When PbHgCu₂S₄ [I4̄2m] (+2% (001) biaxial strain, out-of-plane dimension fixed) is calculated with r²SCAN+rVV10, the DOS within ~0.2 eV of EF is 0.272 states/eV per atom, the elastic strain energy is 7.447 meV per atom and the mean in-plane stress σ∥ (positive = tensile) is 2.637 GPa.
We ran revTPSS on FeMoV₂ [Fm3̄m] (using the V₂CrFe cell parameters) and found that its DOS within ~0.2 eV of EF is 0.438 states/eV per atom and its maximum site-projected spin moment is 0.000 μ_B.
We ran DFT (r2SCAN) on CoNi7 [Fm-3m] (on the lattice of CoIr7) and found that its DOS within ~0.2 eV of EF is 0.839 states/eV per atom, its electron spin polarization in an energy window around EF is -58.29 % and its maximum site-projected spin moment is 2.074 μ_B.
When Cu₅Co [P4/mmm] (+0.75% [001] uniaxial strain) is calculated with DFT-PBEsol, the DOS within ~0.2 eV of EF is 0.589 states/eV per atom, the electron spin polarization in an energy window around EF is -48.72 %, the maximum site-projected spin moment is 1.617 μ_B, the elastic strain energy is 0.240 meV per atom and the applied uniaxial stress (σ > 0 for tension) is 0.832 GPa.
When GeNb₃C₃Sn [R3m] is calculated with DFT (r2SCAN), the DOS within ~0.2 eV of EF is 0.617 states/eV per atom.
We ran DFT (LDA) on In₆Ir [P4/mmm] (remark: doubtful) and found that its DOS within ~0.2 eV of EF is 0.436 states/eV per atom.
We ran DFT-PBEsol on In3Ga [Pm-3m] and found that its DOS within ~0.2 eV of EF is 0.464 states/eV per atom.
When Sn4PbGeSi2 [Cm] is calculated with r²SCAN+SOC, the DOS within ~0.2 eV of EF is 0.071 states/eV per atom.
When Ga₃Co₄Fe [P4/mmm] is calculated with DFT-PBEsol, the DOS within ~0.2 eV of EF is 0.516 states/eV per atom, the electron spin polarization in an energy window around EF is 12.59 %, the Hill shear modulus is 83.15 GPa, the modulus of elasticity (Hill average) is 219.5 GPa, the elastic stiffness constant C11 is 265.0 GPa and the elastic stiffness constant C12 is 174.5 GPa.
We ran HSE12 on AlCuRu [P3̄m1] and found that its DOS within ~0.2 eV of EF is 0.391 states/eV per atom.
When face-centered cubic Ir (biaxial ε∥ = +1.6%, (111) plane) is calculated with r²SCAN+D3(BJ), the DOS within ~0.2 eV of EF is 0.914 states/eV per atom, the average band velocity magnitude at EF is 7.896 10⁵ m/s, the ħω_p (directional average) is 10.67 eV, the ħω_p,ab is 10.68 eV, the c-axis Drude plasma frequency is 10.64 eV and the direction-averaged ρλ is 3.757 10⁻¹⁶ Ω m². When Ir (Fm-3m) is measured, the product of resistivity and mean free path is 3.8 10⁻¹⁶ Ω m² (film, 295 K, by Fuchs' model, Fuchs-Sondheimer fit of resistivity against thickness).
When Zn₃MgS₂Se₂ [R3̄m] (using the MgCd₃S₂Se₂ cell parameters) is calculated with DFT-PBEsol, the DOS within ~0.2 eV of EF is 0.169 states/eV per atom.
When Mn₂CdNAs [Cmcm] is calculated with DFT (r2SCAN) (remark: doubtful: it relaxed to a cell whose proportions differ from the given one's by over 8%), the DOS within ~0.2 eV of EF is 0.211 states/eV per atom and the maximum site-projected spin moment is 3.451 μ_B.
When In₂CoSc₃ [P4/mmm] (+2.4% (110) biaxial strain, out-of-plane dimension fixed) is calculated with hybrid DFT (HSE06), the DOS within ~0.2 eV of EF is 0.274 states/eV per atom, the electron spin polarization in an energy window around EF is 6.84 %, the maximum site-projected spin moment is 1.843 μ_B and the mean in-plane stress σ∥ (positive = tensile) is 3.951 GPa.
We ran mBEEF on CoAu₂Ba₂O₂Se₂ [I4/mmm] and found that its DOS within ~0.2 eV of EF is 0.247 states/eV per atom, its electron spin polarization in an energy window around EF is -79.33 % and its maximum site-projected spin moment is 2.444 μ_B.
We ran HISS on AuNi₂Si [P4/mmm] and found that its DOS within ~0.2 eV of EF is 0.299 states/eV per atom and its average band velocity magnitude at EF is 6.920 10⁵ m/s.
When MoSnS₃Te [P3m1] is calculated with r²SCAN+rVV10, the DOS within ~0.2 eV of EF is 0.115 states/eV per atom.
When AuCa₂ [I4/mmm] (using the Ca₂Rh cell parameters) is calculated with WC+SOC (remark: doubtful), the DOS within ~0.2 eV of EF is 0.752 states/eV per atom.
We ran SCAN+rVV10 on PtAuMoTa [Pmmm] (using the TaMoRhPt cell parameters) and found that its DOS within ~0.2 eV of EF is 0.880 states/eV per atom and its average band velocity magnitude at EF is 3.685 10⁵ m/s.
We ran hybrid DFT (HSE06) on ZnPtNb [P6̄m2] and found that its DOS within ~0.2 eV of EF is 0.329 states/eV per atom and its average band velocity magnitude at EF is 6.747 10⁵ m/s.
We ran OFR2 on AlCuPtNi [Pmmm] (using the AgPtCuAl cell parameters) and found that its DOS within ~0.2 eV of EF is 0.305 states/eV per atom, its average band velocity magnitude at EF is 4.025 10⁵ m/s and its maximum site-projected spin moment is 0.000 μ_B.
When Mo₃Nb₂Hf [Cmmm] (using the TiNb₂Mo₃ cell parameters) is calculated with hybrid DFT (HSE06), the DOS within ~0.2 eV of EF is 0.730 states/eV per atom.
We ran DFT-PBEsol on Zn₃AuCu₂ [P4/mmm] and found that its DOS within ~0.2 eV of EF is 0.249 states/eV per atom, its ħω_p (directional average) is 8.626 eV, its ħω_p,ab is 8.769 eV, its c-axis Drude plasma frequency is 8.334 eV, its direction-averaged ρλ is 8.380 10⁻¹⁶ Ω m² and its ρ0λ within the basal plane is 7.992 10⁻¹⁶ Ω m².
We ran vdW-DF2 on Rh [P6₃/mmc] and found that its DOS within ~0.2 eV of EF is 1.870 states/eV per atom and its average band velocity magnitude at EF is 3.470 10⁵ m/s.